DFT results

vdW-DF-cx gives a sheet of WSSe in P-3m1 (1 layer) a calculated bandgap energy of 1.8 eV. In experiments on WSSe (P3m1), the optical gap is 1.89 eV (film, 1 layer, 4 K, reflectance contrast and photoluminescence).

DFT-r2SCAN predicts that a (11-20) slab of TiNbC2 in R-3m (thickness t = 4.6 Å) has a D(E) averaged from about 0.2 eV below to about 0.2 eV above EF of 0.477 states/eV per atom.

DFT-PBEsol predicts that a (110) slab of BaWO4 in I41/amd (thickness t = 5.7 Å) has an E_surf of 0.4 J m-2.

DFT-HSE06 gives a neutral native Ge interstitial in SiGe5N8 in Pm (28 atoms/cell) a calculated width of the largest electronic gap close to EF of 2.110 eV and a calculated energy gap between occupied and unoccupied states of 1.456 eV.

DFT-PBE gives Rb2PdC2 in P-3m1 a lattice parameter along the a axis of 5.466 Å, a lattice parameter c of 5.288 Å, a theoretical density of 3.657 g/cc, an average nearest-neighbor distance ⟨dNN⟩ of 2.191 Å and a Pd–neighbour distance averaged over the 2 closest atoms of 2.007 Å. Experimentally, it has a = 5.36 Å (295 K, synchrotron powder diffraction).

DFT-r2SCAN predicts that a (11-20) slab of Al3P2As in P3m1 (thickness t = 3.9 Å) has an electron affinity χ of 3.7 eV.

WC predicts that a (010) thin film of InSn (≈10-Å-thick layer, film plane {110} in the underlying cubic frame, outermost In exchanged for Cd) has a workfunction of 3.9 eV.

DFT-PBEsol gives CdHgZn2S4 in Cm an E_form of -0.6 eV atom⁻¹.

DFT-PBEsol gives a neutral vacant Pt site (10-fold site) in Pt2Ge in P31m (27 atoms/cell) an average outward displacement of the defect's nearest neighbors of -0.119 Å and a maximum host-atom displacement of 0.246 Å.

DFT-PBEsol gives the (110) surface of Hg2SSe in Pmc21 (11.0 Å film) an electron affinity χ of 5.0 eV.

DFT-PBE gives SrCu2O3 in Pmmn a lattice parameter along the a axis of 3.986 Å, a cell parameter along the b axis of 11.54 Å, a lattice parameter c of 3.577 Å, a theoretical density of 5.302 g/cc, an average nearest-neighbor distance ⟨dNN⟩ of 2.027 Å and a shortest interatomic distance of 1.902 Å.

DFT-PBEsol gives Pb substituting for Al in LaYAl2O6 in R32 (1 out of 8) a substitutional energy of 8.9 eV.

RPBE predicts that Ag2Al3 in C2/m has a D(E) averaged from about 0.2 eV below to about 0.2 eV above EF of 0.298 states/eV per atom.

SCAN predicts that an atomically thin sheet of Hf2ZrTiN4Br4 in Fmm2 (2-layer) (remark: doubtful) has an electron affinity χ of 5.1 eV.

DFT-PBEsol gives a (0001) slab of Sc2O3 in P-3m1 (thickness t = 16.6 Å) an average nearest-neighbor distance ⟨dNN⟩ of 2.098 Å, a height difference between the highest and lowest nuclei in the film of 15.15 Å and a shortest interatomic distance of 2.021 Å.

DFT-PBEsol gives a (100) slab of NaAlGe in P4/nmm (thickness t = 4.2 Å) an ionisation energy of 3.2 eV.

DFT (LDA) predicts that a (11-20) slab of InGaAsSb in P3m1 (thickness t = 4.3 Å) has an electron affinity χ of 4.1 eV.

DFT-PBEsol gives Cr substituting for Mn (site 2 of 2) in Ca2Mn3O8 in C2/m (1 out of 6) a substitutional energy of -0.4 eV.

PET-MAD-S 1.6 (machine-learned potential) predicts that a neutral C interstitial in Sn4C3Ge in R3m (32-atom cell, from the pure elements) has a defect formation enthalpy ΔHf of 2.9 eV.

DFT-PBE predicts that PtCu2 in P-3m1 has a lattice parameter along the a axis of 2.698 Å and a lattice parameter c of 6.397 Å.

DFT-PBE gives ZrTiS4 in P21/m a lattice parameter along the a axis of 6.472 Å, a cell parameter along the b axis of 3.730 Å, a lattice parameter c of 10.02 Å, a theoretical density of 3.857 g/cc, an average nearest-neighbor distance ⟨dNN⟩ of 2.492 Å and an interaxial angle β in the conventional cell of 107.9 deg.

DFT-PBE predicts that a (11-20) slab of InGaZnO4 in R3m (thickness t = 5.0 Å) has an ionisation energy of 5.9 eV.

TASK gives TiPtSi in F-43m a conduction-band effective mass of 0.55 m0.

DFT-PBEsol gives a (11-20) slab of Mg2Sn2As3 in R3m (thickness t = 4.0 Å) a workfunction of 4.7 eV.